Calculated properties

* brookite (O2Ti): Buckingham (force field) volume 10.6 A^3/atom [experiment: volume = 10.72 Å³/atom (diffraction)]
* B2Fe2Y in I4/mmm: GGA-PBEsol volume 11.8 A^3/atom
* CrMo3N4 in P-3m1: r2SCAN meta-GGA (remark: doubtful) volume 9.5 A^3/atom
* BaCaNb2O6 in P4/mmm: GGA-PBEsol volume 13.1 A^3/atom
* CdHg3Te4 in P-43m: PBEsol+D3(BJ) volume 33.1 A^3/atom
* YSc3InN5 in Imm2: GGA-PBEsol volume 12.1 A^3/atom
* Cd2STe in Pmn2_1: DFT-LDA volume 28.6 A^3/atom
* A15 Nb3Sn: GGA-PBEsol volume 18.1 A^3/atom [experiment: volume = 18.33 Å³/atom (diffraction)]
* In3GaAs2N2 in Pm: PET-MAD-S 1.6 (machine-learned potential) volume 19.9 A^3/atom
* NRu2 in R-3m: GGA-PBEsol volume 10.8 A^3/atom
* InGaAlAs3 in P3m1: MACE-MPA-0+D3(BJ) (machine-learned potential) volume 24.6 A^3/atom
* H2MgO5W in P-1: MACE-MPA-0 (machine-learned potential) volume 12.5 A^3/atom
* In3As2P in Cmc21: MACE-MPA-0+D3(BJ) (machine-learned potential) volume 27.7 A^3/atom
* TiVSi4 in Amm2: r2SCAN meta-GGA volume 13.5 A^3/atom
* silver subfluoride (Ag2F): PET-MAD-S 1.6 (machine-learned potential) volume 14.8 A^3/atom [experiment: volume = 14.56 Å³/atom (diffraction)]
* F2Ge in P4_12_12: PET-MAD-S 1.6 (machine-learned potential) volume 16.7 A^3/atom [experiment: F2Ge (P212121): volume = 16.73 Å³/atom (diffraction)]
* zinc-blende CdS: GGA-PBEsol volume 24.7 A^3/atom [experiment: volume = 24.81 Å³/atom (diffraction)]
* A15 IrNb3: PET-OMat-S (machine-learned potential) volume 17.3 A^3/atom [experiment: volume = 16.89 Å³/atom (diffraction)]
* WMo2 in Fmmm: SevenNet-0 (machine-learned potential) volume 16.1 A^3/atom
* zinc-blende HgSe: GGA-PBEsol volume 29.0 A^3/atom [experiment: volume = 28.15 Å³/atom (diffraction)]
* IrTe2 in C2/m: PET-MAD-S 1.6 (machine-learned potential) volume 24.4 A^3/atom [experiment: IrTe2 (C2): volume = 23.77 Å³/atom (100 K, diffraction)]
* Br2CdCl2Zn in Cm: PET-OMAD-S+D3(BJ) (machine-learned potential) volume 23.4 A^3/atom
* L11 PtCo in R-3m: MEAM (force field) volume 13.6 A^3/atom [experiment: PtCo (P4/mmm): volume = 13.34 Å³/atom (diffraction)]
* BiSbSe3 in R3m: SevenNet-l3i5+D3(BJ) (machine-learned potential) volume 27.0 A^3/atom